DFT results

## Li₄GeS₄ (No. 62)
r2SCAN results
static dielectric constant: 12

## Cd₃SiO₅ (No. 129)
r2SCAN results
static dielectric constant: 16

## BaTiTeO₆ (No. 149)
r2SCAN results
static dielectric constant: 13

## calcium ferrite-type SrIn₂O₄
r2SCAN results
static dielectric constant: 13
experimental value: static permittivity 12.3 (polycrystal, 96.5% dense, microwave dielectric measurement)

## stannite Cu₂ZnGeS₄
r2SCAN results
static dielectric constant: 10

## BaZr₄(AsO₄)₆ (No. 148)
r2SCAN results
static dielectric constant: 12

## Sc₄Ti₃O₁₂ (No. 2)
r2SCAN results
static dielectric constant: 30

## monoclinic CaGe₂O₅
r2SCAN results
static dielectric constant: 11
experimental value: CaGe2O5 (phase not stated): static permittivity 10.9 (ceramic, at 10 GHz)

## Bi₃SbO₇ (No. 2)
r2SCAN results
static dielectric constant: 38

## double perovskite Sr₂DySbO₆
r2SCAN results
static dielectric constant: 17
experimental value: Sr2DySbO6 (tetragonal): static permittivity 11.1 (at 1 MHz)

## ZnNiFeF₆ (No. 102)
r²SCAN+U and HSE06 results
static dielectric constant: 6

## CaSn₂P₂ (No. 194)
r²SCAN and r²SCAN+rVV10 results
remark: has imaginary modes
static dielectric constant: 13

## MnSc₂Se₂S₂ (No. 8)
r²SCAN and PBEsol+U results
static dielectric constant: 20

## Hg₃ZrSe₂Cl₆ (No. 14)
r²SCAN and r²SCAN+rVV10 results
static dielectric constant: 13

## FeB₂ (No. 62)
r2SCAN results
static dielectric constant: 51

## BaGd₂NiO₅ (No. 71)
r²SCAN+U and HSE06 results
static dielectric constant: 24

## Ca₂MnZrO₆ (No. 14)
r²SCAN+U and HSE06 results
static dielectric constant: 25

## AgSiP (R3m)
r2SCAN results
static dielectric constant: 12

## KZrVF₇ (No. 52)
r²SCAN+U and HSE06 results
static dielectric constant: 8

## ErBi2O4Br (P4/mmm)
r2SCAN results
static dielectric constant: 23

## pyrochlore Ca₂Ta₂O₇
r2SCAN results
static dielectric constant: 62
experimental value: Ca2Ta2O7 (monoclinic weberite polytype): static permittivity 22.6 (ceramic, microwave frequency, corrected for porosity)

## wolframite-type MgMoO₄ (No. 13)
r2SCAN results
static dielectric constant: 14
experimental value: MgMoO4 (C2/m): static permittivity 7.07 (ceramic, microwave frequency)

## Cs₄CaNi₃F₁₂ (No. 166)
r²SCAN+U and HSE06 results
static dielectric constant: 6

## SrLa₂O₄ (No. 227)
r2SCAN results
static dielectric constant: 17

## Rb₂In₂B₂P₄O₁₆(OH)₂ (No. 2)
r2SCAN results
static dielectric constant: 6

## Ag2InAlTe4 (I-4)
r²SCAN and r²SCAN+rVV10 results
static dielectric constant: 11

## Cs₂CO₃ (No. 14)
r2SCAN results
static dielectric constant: 9
experimental value: static permittivity 6.53 (291 K, at 200 kHz)

## BiCuPtS3 (P212121)
r2SCAN results
static dielectric constant: 28

## Ta₄Ir₅Sb₅ (No. 82)
r2SCAN results
static dielectric constant: 22

## antifluorite Rb2O (Fm-3m)
r²SCAN and r²SCAN+rVV10 results
static dielectric constant: 9

## GaAl₂N₃ (No. 9)
r2SCAN results
static dielectric constant: 9

## antifluorite Li₂Te
r2SCAN results
static dielectric constant: 8